DFT results

- La3Si6N11 (#100): PBEsol, at 300 K with vibrations volume at 300 K with vibrations by PBEsol 12.62 Å³ per atom [experiment: volume = 12.59 Å³/atom (293 K, diffraction)]
- TlRaO3 (Pm-3m): PBEsol, at 300 K with vibrations volume at 300 K with vibrations by PBEsol 16.47 Å³ per atom
- beta-lutetium borate: PBEsol, at 300 K with vibrations volume at 300 K with vibrations by PBEsol 11.27 Å³ per atom [experiment: volume = 11.31 Å³/atom (diffraction)]
- CuBe2AlO4 (#164): PBEsol, at 300 K with vibrations volume at 300 K with vibrations by PBEsol 8.42 Å³ per atom